First-principles data

Q: What does r2SCAN+rVV10 give for neutral N at an interstitial site in Ca3LaSn12 (#123) (32-atom host supercell)?
A: The density of states within about 0.4 eV of the Fermi level is 0.417 states/eV per atom.

Task: estimate the HSE06 result for Be2C (Fm-3m).
Answer: hole mass (harmonic mean over directions) 0.286 m_e, shear modulus (Hill average) 248.1 GPa, Young's modulus (Hill average) 536.1 GPa, elastic constant C11 612.1 GPa, elastic constant C12 13.35 GPa and elastic constant C44 218.8 GPa
When it is measured, the Young's modulus is 344 GPa (ceramic, 298 K, hot pressed, 92% dense, 90-96% pure, flexure).

Q: What does r²SCAN give for a thin (100)-oriented layer of YMnPdSi2 (~8 Å thick, outermost Mn replaced by Re)?
A: The computed band gap is 0.00 eV.

Task: estimate the PBEsol result for the (110) surface of Zr4Zn3Al (P4/mmm) (10.8 Å film).
Answer: density of states within about 0.2 eV of the Fermi level 1.038 states/eV per atom

Q: What does PBEsol+DMFT give for In at the Zn position in Ni6Zn2N (#123) (substitution level 1/8)?
A: The largest lasting moment of a d shell in the paramagnet is 0.229 μB and the largest instantaneous moment of a d shell is 1.026 μB.

Q: What does r²SCAN give for a (0001) slab of Ni3Fe (#194) (8.0 Å thick film)?
A: The mean distance to the nearest neighbour is 2.447 Å, the distance between the film's outermost nuclei is 6.006 Å and the shortest distance between two atoms is 2.445 Å.

Q: What does PBEsol give for a thin (100)-oriented layer of CaPdAgSi2 (~10 Å thick, outermost Ag replaced by Cd)?
A: The mean distance to the nearest neighbour is 2.551 Å, the height between the outermost atoms is 9.208 Å and the distance from a replaced site to the nearest atom of the rest of the film is 2.580 Å.

Q: What does HSE06 give for P at the Sb position in Zr5Sb3As (#193) (substitution level 1/12)?
A: The substitution energy is -0.31 eV.

Task: estimate the HSE06 result for Rb2PdH4 (P42/mnm).
Answer: volume 21.5 Å³ per atom
When it is measured, the volume is 20.60 Å³/atom (diffraction).

Q: What does TM give for NaIBr3 (#2) (remark: doubtful)?
A: The mean electron effective mass is 1.19 electron masses.

Task: estimate the HSE12s result for a neutral As vacancy (next to 3 Ni) in Sr2NiCuAs2 (P-6m2) (24-atom cell) (remark: doubtful).
Answer: density of states within about 0.4 eV of the Fermi level 0.244 states/eV per atom

Task: estimate the HSE06 result for Pt at the Li position (site 3 of 3) in beta-lithium orthotantalate (substitution level 1/12).
Answer: substitution energy 6.49 eV